How well do first-principles methods describe C10H9ClO3 (P-1)?

### Volume
| source | value | notes |
|---|---|---|
| experiment | 10.16 Å³/atom | 173 K, diffraction |
| r²SCAN+rVV10 | 9.61 Å³/atom | calculated |